- cubic Cu₃N: r²SCAN (remark: without LO-TO splitting) ω_max(Γ) 675 cm⁻¹ [observed: Cu3N (cubic anti-ReO3, Pm-3m): highest zone-centre phonon 629.1 cm⁻¹ (film, FTIR reflectivity and transmissivity)]
- CaHgGeSe3 (P-6): GW (G0W0@PBE) computed minimum direct energy gap 2.233 eV
- trigonal Cs₃Sb₂Br₉ (P3̄m1, trigonal), +2% strain along [11̄00], no Poisson relaxation: GGA-PBE (remark: without LO-TO splitting) ω_max(Γ) 197 cm⁻¹ [observed: unstrained Cs3Sb2Br9 (layered vacancy-ordered perovskite, P-3m1): highest zone-centre phonon 210 cm⁻¹ (powder, 300 K, Raman spectroscopy)]
- MnV2RuO6 (R3): LDA net magnetization 0.71 μ_B/atom
- Re₃WTe₈ (Imm2, orthorhombic): LDA mean atomic volume 24.4 A^3/atom
- NbTaVC₃ (P3̄m1, trigonal), P3̄m1 ordering, 0% unlike pairs: GGA-PBEsol average DOS within approximately ±0.4 eV of the Fermi level 0.429 states/eV per atom, energy relative to the P3m1 ordering 7.521 meV atom⁻¹
- Al₆Zn₃Nb₄Si₃ (Pmm2, orthorhombic): GGA-PBEsol cell parameter a 3.703 Å, unit-cell parameter b 7.459 Å, lattice constant c 8.686 Å, theoretical density 5.633 g cm⁻³, mean nearest-neighbour distance 2.622 Å, shortest Zn–neighbor distance in the first coordination shell 2.627 Å
- RuZrN₂ (R3̄m, rhombohedral), biaxially strained by +2% in the (0001) plane: GGA-PBE mean atomic volume 11.0 A^3/atom
- TiWS₃Se (P3m1, trigonal), 1.5 GPa: LDA average DOS within approximately ±0.2 eV of the Fermi level 0.287 states/eV per atom
- Na2S (Pnma): r²SCAN E_f -1.25 eV atom⁻¹ [observed: Na2S (Fm-3m): formation enthalpy -365 kJ/mol (298 K, thermochemical tables)]
- B2 AlRu: GGA-PBE mean atomic volume 13.5 A^3/atom [observed: volume 13.39 Å³/atom (diffraction)]
- AgNi (R3̄m, rhombohedral), [0001] axis strained uniaxially by +1%: SevenNet-l3i5 (machine-learned potential) (remark: without LO-TO splitting) ω_max(Γ) 222 cm⁻¹